Computed values

Formula  Space group  Case  Method  Result  experimental value
Cr2CuSe3Cl  P41  -  r2SCANh  crystallographic density Dx 5.15 g/cm³  -
IrUGe3  I4mm  -  DFT-PBE  magnetization M 0.0 μB/atom  -
Mo2MnO7  R-3m  -  r2SCAN+U  crystallographic density Dx 2.71 g/cm³  -
YbPbS2  R-3m  -  DFT-r2SCAN  formation energy from the elements -1.5 eV per atom  -
NiFe3O5F  Pna21  -  r2SCAN+U  largest atom-resolved magnetic moment 3.91 μB; saturation magnetization 0.33 T; ferromagnetic stabilization energy relative to the lowest competing magnetic order -187 meV per magnetic atom  -
FeCsOSe  Ima2  -  DFT-HSE06  calculated lowest direct bandgap 2.75 eV; crystallographic density Dx 4.64 g/cm³  -
Cu2HfSi2  I4/mmm  (112) face  DFT-r2SCAN  workfunction 4.7 eV  -
yttrium(III) oxide (Y2O3)  R-3c  -  DFT-PBE  average volume per atom 15 Å³ per atom  Y2O3 (Ia-3): volume = 14.91 Å³/atom (diffraction)
NbTaS4  P-6m2  -  rev-vdW-DF2  crystallographic density Dx 5.84 g/cm³; density of states at the Fermi level 0.87 per eV per atom  -
iron sesquioxide (Fe2O3)  P3121  -  DFT-PBE  magnetization M 0.0 μB/atom  Fe2O3 (γ, Fd-3m): saturation moment per atom = 0.46 μB (extrapolated to 0 K)
AgK2Sb  Cmcm  start: r²SCAN  G0W0 from r2SCAN  minimum over k of Ec(k) − Ev(k) in r2SCAN-based G0W0 2.26 eV; difference between the direct and fundamental band gaps (G0W0 from r2SCAN) 0.23 eV  -
Mn3K2O4  Fddd  -  DFT-r2SCAN  largest atom-resolved magnetic moment 3.87 μB; saturation magnetization 0.45 T; ferromagnetic stabilization energy relative to the lowest competing magnetic order -156 meV per magnetic atom  -
FeEuO2  P4/mmm  -  DFT-r2SCAN  calculated bandgap 0.0 eV  -
monoclinic bismuth chromite  -  -  DFT-PBE  largest atom-resolved magnetic moment 2.31 μB; saturation magnetization 0.00 T; ferromagnetic stabilization energy relative to the lowest competing magnetic order -45 meV per magnetic atom  ordered moment = 2.55 μB (for Cr, by neutron diffraction), saturation moment per atom = 0.01 μB (in a saturating field, approximate weak net moment of antiferromagnet, below 120 K)
Ni6Fe2N  Fm-3m  -  DFT-PBEsol  average volume per atom 10 Å³ per atom  -
WHfY2O8  C2  -  DFT-r2SCAN  formation energy from the elements -3.4 eV per atom  -
Na7Gd3O6(O2)2  P-3m1  -  DFT-r2SCAN  magnetization M 0.0 μB/atom  -
LiTlC2O6  R-3  -  DFT-r2SCAN  crystallographic density Dx 5.31 g/cm³; E_compound − E_competing phases -56 meV/atom; cohesive energy (E_coh) 5.07 eV per atom  -
PtEu2N2  I4/mmm  -  DFT-r2SCAN  largest atom-resolved magnetic moment 6.28 μB; saturation magnetization 1.71 T; unsigned degree of spin polarisation at EF 98 %; ferromagnetic stabilization energy relative to the lowest competing magnetic order 21 meV per magnetic atom  -
arsenic (As)  Pm-3m  -  DFT-PBE  average volume per atom 20 Å³ per atom  As (R-3m): volume = 21.30 Å³/atom (4 K, diffraction)
BiHg4Pt3Rb  P6/mmm  -  DFT-r2SCAN  crystallographic density Dx 13.08 g/cm³; cohesive energy (E_coh) 2.60 eV per atom; density of states at the Fermi level 0.44 per eV per atom  -
Zn3Cs2O4  Ibam  -  DFT-HSE06  calculated bandgap 3.7 eV  -
Sn2Ir2NbZr  R3m  (01-12) face  DFT-r2SCAN  γ_surf 1.7 J/m2  -
GaPtLi2  F-43m  -  DFT-PBE  formation energy from the elements -0.7 eV per atom  -